Computed values

Formula  Symmetry  System  experimental value  Theory  Remark  Result
ordered Mg0.5Cd0.5SnP2  I-4  Sb on the Cd site (Sb_Cd), 1-in-4 replacement  -  PBEsol  -  substitutional energy 2.3 eV
MgCdZn2O4  P3m1  (11-20) surface, 5.0 Å film  -  PBE  -  IP 5.8 eV
ordered CuGa0.5Al0.5O2  C2/m  neutral vacant Cu site (Va_Cu), in-plane strain: +2.4% biaxial, plane: (10-10), cell size: 32 atoms, μ_i = μ_i(pure element)  -  r2SCAN+rVV10  doubtful: it includes the strain energy of another functional's geometry  E_f 1.3 eV
Hf2 O8 Sn1 Ti1  P2  -  -  MACE-MPA-0 (machine-learned potential)  -  polycrystalline shear wave velocity 2.651 km s⁻¹; θ_D from the mean sound velocity 373.0 K
BaCdAsF  P4/nmm  Cu substituting for Cd, 1 in 8  -  PBE  -  substitutional energy 0.9 eV
ordered Sn0.5Ge0.25Si0.25O2  I-4  -  -  SevenNet-l3i5 (machine-learned potential)  -  volume per atom 10 Å^3/atom
(001)-oriented Br1 K1 O4 surface  I4_1/a  13.0 Å thick film  -  PBEsol  -  IP 7.6 eV
ordered TaW0.5Mo0.5  C2/m  -  -  r2SCAN  -  density of states within about 0.4 eV of the Fermi energy 0.706 states/eV per atom
CoNi2Al3  P-3m1  -  -  LDA  -  volume per atom 11 Å^3/atom
ordered PbZr0.5Ti0.5O3  Cm  neutral vacant Pb site (Va_Pb) (site 1 of 2), 30-atom host supercell, chemical potentials taken from the elemental phases  -  PBEsol  -  E_f 4.5 eV
Mo1 Te2  -  Sb on the Te site (Sb_Te) in a sheet, x_Sb = 7.14%  -  HSE06  doubtful  WF 5.1 eV
(11-20)-oriented Mg1 N2 Si1 surface  R-3m  5.7 Å thick film  -  PBE  -  IP 4.8 eV
chalcopyrite ZnGeAs2  -  neutral vacant Zn site (Va_Zn), 32-atom host supercell, chemical potentials taken from the elemental phases  -  PET-OMAD-S+D3(BJ) (machine-learned potential)  -  E_f 1.5 eV
hexagonal CsMgCl3  -  -  band gap = 8.5 eV  HSE06@PBE  -  computed band gap 6.5 eV
B2 CoFe  Pm-3m  (110) surface, 12.1 Å film  -  PBEsol  doubtful: it includes the strain energy of another functional's geometry  surface energy σ 2.6 J m⁻²
CdZnIn4O8  F-43m  neutral In vacancy, 28-atom cell  -  PBEsol  -  net μ_spin per cell 3 μB; maximum site-projected spin moment 0.438 μB
rutile RuO2  -  neutral O self-interstitial (O_i), 24-atom simulation cell  -  PBEsol  -  density of states within about 0.4 eV of the Fermi energy 0.625 states/eV per atom
GaAlN2  Pmc21  (010) surface, 16.5 Å film  -  MACE-MPA-0 (machine-learned potential)  -  surface energy σ 1.6 J m⁻²
(001)-oriented Ga1 Sb1 surface  Pa-3  7.5 Å thick film  -  PBE  -  surface energy σ 0.3 J m⁻²
ordered Sn0.75Si0.25S2  C2  -  -  r2SCAN  doubtful: it includes the strain energy of another functional's geometry  heat of formation -0.5 eV/atom
CdZnO2  Cm  Mn substituting for Zn, under +3% of biaxial strain in the (10-10) plane (on the ordered crystal's own axes), 25% Mn  -  r2SCAN  -  net μ_spin per cell 4.978 μB; maximum site-projected spin moment 3.926 μB
(11-20)-oriented ordered Ta0.5Nb0.5C surface  P-6m2  6.0 Å thick film  -  LDA  -  surface energy σ 2.9 J m⁻²
Al4 Cu1 Pt1  I422  Sn on the Al site (Sn_Al), 1-in-16 replacement  -  LDA  -  unit-cell parameter a 6.083 Å; lattice constant c 4.948 Å; mean distance between the dopant and its 15 nearest neighbours 3.024 Å; change in cell volume per atom 1.928 %
In3P2As  Imm2  Si substituting for As, 11.1% Si  -  HSE06  -  computed max. energy gap near E_F 0.689 eV; computed E_LUMO − E_HOMO 0.000 eV; maximum site-projected spin moment 0.095 μB